DFT results

Q: What does HSE06+D3 give for S (sulphur) (Cmcm, no. 63) (remark: without LO-TO splitting)?
A: The maximum zone-center phonon frequency (no LO-TO splitting) is 771 1/cm.
Experimentally, S (Fddd) has a highest zone-centre phonon of 476.8 cm⁻¹ (vibrational spectroscopy below 20 K).

Task: estimate the GGA-PBEsol result for Zr4PdHg (P4/mmm).
Answer: elastic modulus C33 131.3 GPa, elastic modulus C44 70.88 GPa, ν (Hill average) 0.354, longitudinal wave velocity of the polycrystalline aggregate 4.412 km s⁻¹, speed of sound (shear waves, polycrystal) 2.099 km s⁻¹ and Debye temperature derived from elastic moduli 256.6 K

Q: What does GGA-PBEsol give for Cs6OTe2 (P-3m1, no. 164)?
A: The elastic modulus C33 is 22.42 GPa, the elastic modulus C44 is 5.46 GPa, the ν (Hill average) is 0.277, the longitudinal wave velocity of the polycrystalline aggregate is 2.237 km s⁻¹, the speed of sound (shear waves, polycrystal) is 1.242 km s⁻¹ and the Debye temperature derived from elastic moduli is 119.7 K.

Q: What does r2SCAN meta-GGA give for Ta2NiAl3 (R-3m, no. 166)?
A: The formation energy per atom is -0.52 eV atom⁻¹.

Q: What does GFN1-xTB (tight binding) give for SnGe3 (R3m, no. 160) (+1.5% (0001) biaxial strain, out-of-plane dimension fixed)?
A: The strain-induced change in total energy is 5.293 meV per atom and the average in-plane stress (tensile positive) is 2.072 GPa.

Q: What does PBE0 give for Ag2PbSnCl6 (R3, no. 146)?
A: The elastic modulus C33 is 16.51 GPa, the elastic modulus C44 is 3.47 GPa, the ν (Hill average) is 0.406, the longitudinal wave velocity of the polycrystalline aggregate is 2.121 km s⁻¹, the speed of sound (shear waves, polycrystal) is 0.843 km s⁻¹ and the Debye temperature derived from elastic moduli is 92.44 K.

Q: What does optPBE-vdW give for TaNbP2 (Pmm2, no. 25)?
A: The volume per atom is 16.2 Å³/atom.

Task: estimate the SevenNet-l3i5 (machine-learned potential) result for Ga5AlSb6 (Pmm2, no. 25).
Answer: volume per atom 29.6 Å³/atom

Q: What does GGA-PBEsol give for Mg2HgZn2Te5 (R3m, no. 160) (remark: doubtful)?
A: The one-third of the trace of the high-frequency dielectric tensor is 8.545, the directionally averaged lattice thermal conductivity κL at 300 K is 2.044 W/m·K, the basal-plane (⊥ c) lattice thermal conductivity at T = 300 K is 2.662 W/m·K, the κL along the c axis at 300 K is 0.810 W/m·K, the Tr(κL)/3 at 300 K with zero isotopic mass variance is 2.081 W/m·K and the orientationally averaged refractive index in the long-wavelength limit is 2.923.

Q: What does r2SCAN meta-GGA give for NaTaSe2 (P-6m2)?
A: The directionally averaged lattice thermal conductivity κL at 300 K is 6.814 W/m·K, the basal-plane (⊥ c) lattice thermal conductivity at T = 300 K is 8.768 W/m·K, the κL along the c axis at 300 K is 2.908 W/m·K and the Tr(κL)/3 at 300 K with zero isotopic mass variance is 6.935 W/m·K.

Task: estimate the HSE06+D3(BJ) result for ZrVBr6 (P-31m, no. 162) (P = 3 GPa).
Answer: net spin moment 0.00 μB/atom

Q: What does DFT-LDA give for TiAg2 (Cmcm, no. 63) (using the TiCu2 cell parameters)?
A: The density of states N(E) averaged over approximately EF ± 0.2 eV is 0.510 states/eV per atom.

Q: What does HSE06 hybrid DFT give for SrPdAg4 (F-43m, no. 216)?
A: The volume per atom is 20.6 Å³/atom.

Task: estimate the TPSS result for CrGaV2O8 (C2/m, no. 12) (remark: doubtful: it includes the strain energy of another functional's geometry).
Answer: formation energy per atom -2.10 eV atom⁻¹

Task: estimate the DFT-LDA result for Na2AlF5 (P4/mmm, no. 123) (remark: without LO-TO splitting).
Answer: maximum zone-center phonon frequency (no LO-TO splitting) 804 1/cm

Q: What does HSE06 hybrid DFT give for SrIrCuZn (R3m, no. 160) (remark: without LO-TO splitting)?
A: The maximum zone-center phonon frequency (no LO-TO splitting) is 230 1/cm.

Task: estimate the GGA-PBEsol result for VNb4N5 (P-6m2, no. 187).
Answer: elastic modulus C33 818.4 GPa, elastic modulus C44 231.4 GPa, ν (Hill average) 0.225, longitudinal wave velocity of the polycrystalline aggregate 8.943 km s⁻¹, speed of sound (shear waves, polycrystal) 5.325 km s⁻¹ and Debye temperature derived from elastic moduli 808.4 K

Task: estimate the MACE-MPA-0 (machine-learned potential) result for Hg5S4Te (P3m1, no. 156).
Answer: volume per atom 29.1 Å³/atom

Task: estimate the DFT-LDA result for Sr3ZnN2O (P4/mmm, no. 123).
Answer: K0 88 GPa

Task: estimate the GGA-PBEsol result for WS (tungsten monosulfide) (I41md, no. 109) (using the NbS cell parameters) (remark: without LO-TO splitting).
Answer: maximum zone-center phonon frequency (no LO-TO splitting) 364 1/cm

Q: What does HSEsol give for In2GaN2As (P3m1)?
A: The volume per atom is 17.2 Å³/atom.

Task: estimate the GW (G0W0 from HSE06) result for rock-salt zinc(II) oxide (Fm-3m, no. 225) (+1.5% [001] uniaxial strain) (remark: doubtful: the differences between the cells may be largely numerical noise or rounding).
Answer: calculated band gap 3.08 eV
In the lab, unstrained ZnO (hexagonal) shows a band gap of 3.2 eV (300 K, direct).

Task: estimate the SCAN result for Cd4ZnSTe4 (R3m, no. 160) (remark: doubtful: it includes the strain energy of another functional's geometry).
Answer: formation energy per atom -0.50 eV atom⁻¹

Task: estimate the PET-OMat-S (machine-learned potential) result for Mn2Bi (P4/nmm, no. 129) (remark: not the ground state).
Answer: formation energy per atom 0.32 eV atom⁻¹

Q: What does r2SCAN+rVV10 give for D022 TaPt3?
A: The volume per atom is 15.4 Å³/atom.
When TaPt3 (Pmmn) is measured, the volume is 15.39 Å³/atom (diffraction).

Q: What does MEAM (force field) give for L12 FePd3?
A: The lowest zone-center optical phonon frequency (negative if imaginary) is 122.8 1/cm.

Task: estimate the r2SCAN meta-GGA result for ZrPtGe (P63mc, no. 186).
Answer: volume per atom 18.0 Å³/atom
Measurements on ZrPtGe (Pnma) find a volume of 16.91 Å³/atom (295 K, diffraction).

Task: estimate the r2SCAN meta-GGA result for Cs2InAs (Amm2).
Answer: hole eff. mass (directional harmonic avg.) 1.372 m_0

Task: estimate the HSEsol result for CaMgRh2N2 (P4/mmm, no. 123).
Answer: calculated band gap 0.00 eV

Q: What does GFN1-xTB (tight binding) give for SnSi7C8 (P-4m2)?
A: The hole eff. mass (directional harmonic avg.) is 0.823 m_0.

Q: What does SevenNet-l3i5 (machine-learned potential) give for LaIn2BiTe4 (P2/m, no. 10) ((001) biaxial strain, ε = +1.2%) (remark: without LO-TO splitting)?
A: The maximum zone-center phonon frequency (no LO-TO splitting) is 108 1/cm.

Task: estimate the PET-OMat-S (machine-learned potential) result for CaTaIr (P4/nmm).
Answer: formation energy per atom -0.43 eV atom⁻¹